gamma-copper(I) chloride by r2SCAN+D4 => bulk elastic modulus 60 GPa; vs experimental value: bulk modulus 39.3 GPa (sphalerite)
dwornikite (NiSO4·H2O) by revPBE => bulk elastic modulus 53 GPa; vs experimental value: bulk modulus 63.4 GPa (single crystal, single-crystal XRD in a diamond-anvil cell to 2.3 GPa)
zinc blende indium phosphide (F-43m, cubic) by PET-OMat, Reuss's bound at 300 K, on a structure that the potential relaxed and DFT didn't => bulk elastic modulus 57 GPa; vs experimental value: bulk modulus 71 GPa (cubic)
titanium tin carbide MAX phase (P6_3/mmc, hexagonal) by LDA => bulk elastic modulus 158 GPa; vs experimental value: bulk modulus 152 GPa (211 MAX phase, hexagonal, powder, 300 K, high-pressure synchrotron XRD in DAC)
Ti2AlC MAX phase (P63/mmc) by r2SCANh => bulk elastic modulus 152 GPa; vs experimental value: bulk modulus 139.6 GPa (polycrystal, 298 K, resonant ultrasound spectroscopy)
calcium metagermanate perovskite (Pnma, orthorhombic) by optB86b-vdW => bulk elastic modulus 177 GPa; vs experimental value: bulk modulus 194 GPa (orthorhombic perovskite, single crystal, high-pressure single-crystal X-ray diffraction)
CaCu5-type lanthanum pentanickel by r2SCAN, Reuss's bound at 300 K => bulk elastic modulus 139 GPa; vs experimental value: bulk modulus 126.8 GPa (single crystal)
FeV2O4 (Fd-3m) by LDA => bulk elastic modulus 215 GPa
NaClO3 (P213) by GGA-PBE => bulk elastic modulus 23 GPa; vs experimental value: bulk modulus 25.9 GPa (single crystal, 298 K, from single-crystal elastic constants)
YAG (Y3Al5O12) (Ia-3d) by r2SCAN+rVV10 => bulk elastic modulus 191 GPa; vs experimental value: bulk modulus 186 GPa (garnet)
O'3-sodium nickel oxide by r2SCAN+D4, Reuss's bound, as under hydrostatic pressure => bulk elastic modulus 129 GPa; vs experimental value: bulk modulus 119.6 GPa (monoclinic Jahn-Teller distorted layered, 290 K, high-pressure neutron powder diffraction)
auricupride (Cu3Au) by r2SCAN+rVV10 => bulk elastic modulus 170 GPa; vs experimental value: bulk modulus 152 GPa
hauerite (MnS2) (Pa-3) by LAK => bulk elastic modulus 66 GPa; vs experimental value: bulk modulus 76 GPa (hauerite, static compression)
yttrium hexaboride (Pm-3m, cubic) by revPBE+D3 => bulk elastic modulus 179 GPa; vs experimental value: bulk modulus 165.9 GPa (cubic CaB6-type, 300 K, synchrotron X-ray diffraction in diamond anvil cell)
Ti2CS (P63/mmc) by r²SCAN => bulk elastic modulus 189 GPa; vs experimental value: bulk modulus 145 GPa (sound velocities)
filled skutterudite CeFe4P12 (Im-3, cubic) by GGA-PBEsol => bulk elastic modulus 178 GPa; vs experimental value: bulk modulus 162 GPa (filled skutterudite, high-pressure X-ray diffraction)
rock-salt PbSe (Fm-3m) by r2SCAN0 => bulk elastic modulus 54 GPa; vs experimental value: bulk modulus 54.1 GPa
rock-salt BaS (Fm-3m) by r2SCANh => bulk elastic modulus 45 GPa; vs experimental value: bulk modulus 55.1 GPa (high-pressure X-ray diffraction)
zinc blende copper(I) iodide by BLYP => bulk elastic modulus 30 GPa; vs experimental value: bulk modulus 35.5 GPa
tetragonal barium tungstate by revPBE, under hydrostatic pressure => bulk elastic modulus 48 GPa; vs experimental value: bulk modulus 57 GPa (scheelite, powder x-ray diffraction under pressure)
chalcopyrite CuGaTe2 (I-42d) by rev-vdW-DF2 => bulk elastic modulus 50 GPa; vs experimental value: bulk modulus 44 GPa (chalcopyrite)
dolomite CaMg(CO3)2 (R-3) by r2SCAN0, Reuss's bound, as under hydrostatic pressure => bulk elastic modulus 98 GPa; vs experimental value: bulk modulus 94.1 GPa (dolomite, single crystal, high-pressure single-crystal X-ray diffraction)
filled skutterudite LaRu4P12 by GGA-PBEsol => bulk elastic modulus 179 GPa; vs experimental value: bulk modulus 172 GPa (powder, high-pressure synchrotron XRD)
cubic Laves phase lanthanum dialuminide (Fd-3m, cubic) by PET-OMat, Reuss's bound at 300 K, on a structure that the potential relaxed and DFT didn't => bulk elastic modulus 60 GPa; vs experimental value: bulk modulus 69 GPa